Calculated properties

Formula, Symmetry, Case, Method, Remark, Result, experiment
monoclinic Ca3Cl6Hg3O6PbSn2, "Cm, #8", -, HSE06, -, volume per atom 20.8 Å3/atom, -
CaV3O8, C2/m, -, PBEsol, -, lowest Γ-point phonon frequency excluding acoustic modes (imaginary reported as negative) 92.81 1/cm, -
tetragonal AlAs4GaIn2, "I-42m, #121", "In_i (q = 0), 40-site supercell", PBEsol+D3(BJ), -, calculated largest energy gap near the Fermi level 0.531 eV; calculated energy gap between occupied and unoccupied states 0.000 eV, -
monoclinic S5Se3Sn3W, "Cm, #8", "Va_S (q = 0) (site 3 of 3), supercell size: 24 atoms, reference: pure elements", r²SCAN, -, defect formation energy -0.24 eV, -
tetragonal AgHfZr, "I4mm, #107", "(100)-oriented surface, 8.0 Å slab", HSE06, -, work function 3.28 eV, -
orthorhombic MnP3Pt7Sr2, "F222, #22", "Sb_P (4-fold site), 1 out of 6", r²SCAN, -, cell length a 5.799 Å; b-axis lattice constant 5.816 Å; length of lattice vector c 27.92 Å; average nearest-neighbor distance at the 4-coordinate dopant site 2.621 Å; change in cell volume per atom 3.792 %, -
Na2ScO6I, R-3, "Te substituting for I, 1 in 4", HSE06, -, calculated largest energy gap near the Fermi level 3.984 eV; calculated energy gap between occupied and unoccupied states 0.000 eV, -
hexagonal AsLa2Sb, "P6_3/mmc, #194", "(11-20)-oriented surface, 6.6 Å slab", PBEsol, -, surface formation energy 1.02 J m-2, -
trigonal Nb6S8Sn, "P-3, #147", "Cl_S (4-fold site), 1 out of 24", HSE06, -, substitutional energy 0.81 eV, -
monoclinic GaIn5Sb6, "P2, #3", "Ga_In (q = 0) (site 3 of 3), supercell size: 24 atoms, reference: pure elements", HSE06, doubtful: it includes the strain energy of another functional's geometry, defect formation energy 0.15 eV, -
orthorhombic Co4MnRu, "Amm2, #38", -, SevenNet-l3i5 (machine-learned potential), -, volume per atom 11.3 Å3/atom, -
rhombohedral Ca4SnZn3, "R-3m, #166", "(10-10)-oriented surface, 7.5 Å slab", PBEsol, -, electronic DOS in a window of about ±0.2 eV centered on the Fermi energy 0.739 states/eV per atom, -
monoclinic BiIn2SbTe6, "Pm, #6", "2D form, 2 ML", rVV10, doubtful: the gap is so narrow that the bands may be crossed or inverted, calculated lowest direct band-gap energy E_dir 0.264 eV, -
tetragonal Cu2Ta3, "I4/mmm, #139", -, HSE06, -, electronic DOS in a window of about ±0.4 eV centered on the Fermi energy 0.415 states/eV per atom, -
orthorhombic Al6Co5Fe, "Cmmm, #65", "(010)-oriented surface, 6.0 Å slab", r²SCAN, -, surface formation energy 2.39 J m-2, -
orthorhombic Fe3Ni11PdPt, "Pmm2, #25", -, r²SCAN+rVV10, -, electronic DOS in a window of about ±0.4 eV centered on the Fermi energy 0.786 states/eV per atom; electron spin polarization in an energy window around E_F -64.93 %; maximum spin magnetic moment on a single atom 3.268 μ_B, -
InGa2AlS6, C2/c, "neutral S vacancy (next to 1 Al, 1 Ga and 1 In), 40-atom cell, from the pure elements", vdW-DF, doubtful: it includes the strain energy of another functional's geometry, defect formation energy 1.40 eV, -
delta-titanium dihydride, -, "(111)-oriented surface, 12.6 Å slab", MACE-MPA-0 (machine-learned potential), -, surface formation energy 1.42 J m-2, -
tetragonal AlCd2CuS4, "I-4, #82", -, r²SCAN, -, electron band mass 0.19 m₀, -
tetragonal AgPtSr4, "P4/mmm, #123", -, r²SCAN, -, electronic DOS in a window of about ±0.4 eV centered on the Fermi energy 0.647 states/eV per atom, -
tetragonal CaNi4Sb2, "I4/mcm, #140", "(100)-oriented surface, 7.6 Å slab", LDA, -, work function 4.54 eV, -
orthorhombic BiSi2Ti5, "Fmmm, #69", -, r²SCAN, -, electronic DOS in a window of about ±0.4 eV centered on the Fermi energy 0.959 states/eV per atom, -
YAu, P21/m, -, PET-OMAD-S (machine-learned potential), -, volume per atom 23.0 Å3/atom, YAu (Pm-3m): volume = 22.54 Å³/atom (diffraction)
Sn2SeTe, Pmc21, -, PET-MAD-S 1.6 (machine-learned potential), -, bulk elastic modulus 21 GPa, -
Ge2Ru3Ta, -, "(101)-oriented slab, ~11 Å thick, indexed on the ordered crystal's axes, outermost Ru replaced by Pt", HSE06, -, calculated band gap 0.00 eV, -
rhombohedral MgY3Zn4, "R-3m, #166", "Y_Zn (q = 0) (14-fold site), 32-site supercell", r²SCAN, -, average outward relaxation of the first-neighbor shell around the defect 0.029 Å; max. displacement of host atoms 0.372 Å, -
rhombohedral CoGe4Ir3Ta4, "R3m, #160", -, r²SCAN, -, mixing energy relative to TaCoGe and TaIrGe in the P-43m structure 12.42 meV atom⁻¹, -
orthorhombic Al3Ti3Zr2, "F222, #22", -, r²SCAN, -, calculated density 4.710 g/cm³; mean nearest-neighbor separation 2.885 Å; cell length a 5.923 Å; b-axis lattice constant 8.193 Å; length of lattice vector c 11.83 Å; mean nearest-neighbour (NN) distance of titanium for a coordination number of 12 2.930 Å, -
tetragonal AlGa4Pd, "I4/mcm, #140", "Cd_Al, 25% Cd doping", PBEsol, doubtful, electronic DOS in a window of about ±0.4 eV centered on the Fermi energy 0.300 states/eV per atom, -
In3Ga4Ge2, P-62m, -, PBEsol, -, electronic DOS in a window of about ±0.2 eV centered on the Fermi energy 0.413 states/eV per atom, -
hexagonal GeSb2Zr6, "P-62m, #189", "(10-10)-oriented surface, 19.5 Å slab", r²SCAN+SOC, -, work function 3.75 eV, -
monoclinic AgGeP3Si, "Cm, #8", "(010)-oriented surface, 5.6 Å slab", r²SCAN+SOC, -, electronic DOS in a window of about ±0.2 eV centered on the Fermi energy 0.366 states/eV per atom, -